Simulation summary

Calculations on HgMg5SSe5 (R3) with PET-MAD-S 1.6 (machine-learned potential) yield a shear modulus (VRH average) of 16.75 GPa, a modulus of elasticity (Hill average) of 45.03 GPa, a single-crystal elastic constant C11 of 72.16 GPa, a single-crystal elastic constant C12 of 38.89 GPa, a single-crystal elastic constant C13 of 33.27 GPa and a single-crystal elastic constant C33 of 79.34 GPa.
With rSCAN, we obtain for Ni3Au3Sn2 (Pm) (+1.6% biaxial strain in the (001) plane, other dimensions held) a DOS near EF (about ±0.2 eV) of 0.527 states/eV per atom.
Calculations on Zr2CoIn8 intermetallic (P4/mmm) with r²SCAN yield a theoretical band gap Eg of 0.0 eV.
Calculations on Be2Si2BiAs3 (C2) with r²SCAN yield a theoretical Eg (direct) of 0.952 eV.
Calculations on Ga4SnSb2Te (Fmm2) (Fmm2 order) with PET-MAD-S 1.6 (machine-learned potential) yield a compression modulus of 43 GPa.
With GGA-PBEsol, we obtain for Pb2TiBiSe6 (R-3) (-3% biaxial strain in the (0001) plane, other dimensions held) a DOS near EF (about ±0.2 eV) of 0.465 states/eV per atom, an elastic strain energy of 12.29 meV/atom and a half-trace of the in-plane stress tensor (compression negative) of -2.227 GPa.
Calculations on LaAuAl intermetallic (P-6m2) with optB88-vdW yield a Debye temperature from elastic wave velocities of 216.4 K.
Calculations on C4H11NO2Te (Pmn21) with rev-vdW-DF2 yield a CBM effective mass of 0.98 m₀.
With r2SCAN+D3(BJ), we obtain for C2H6Zn (P21/c) a ΔHf of -0.1 eV atom⁻¹.
With LDA, we obtain for Cs2SiH6 (Fm-3m) (-1% uniaxial strain along [001]) a theoretical band gap Eg of 2.2 eV.
Calculations on Ag2MgSiO4 (I-4) (on the lattice of Ag2CdSiO4) with GGA-PBEsol yield a theoretical Eg (direct) of 1.265 eV.
Calculations on Pt5CuP (platinum copper phosphide) (P4/mmm) with PET-OMat-S (machine-learned potential) (remark: without LO-TO splitting) yield a highest Γ-point phonon frequency of 323 1/cm.
With PET-OMat-S (machine-learned potential), we obtain for MnPt (Amm2) (remark: not the ground state) a cell volume per atom of 15 Å3/atom. In the lab, MnPt (P4/mmm) shows a volume of 13.79 Å³/atom (diffraction).
Calculations on Pt3NbSe6Te2 (P3m1) with r2SCAN+rVV10 yield a DOS near EF (about ±0.4 eV) of 0.365 states/eV per atom.
Calculations on GeHfO3 (Pm-3m) (at 3 GPa) with r²SCAN yield a theoretical band gap Eg of 1.8 eV.
Calculations on SnVSe2Te2 (P2/m) with HSE06+D3(BJ) (remark: not the ground state) yield a theoretical band gap Eg of 0.0 eV.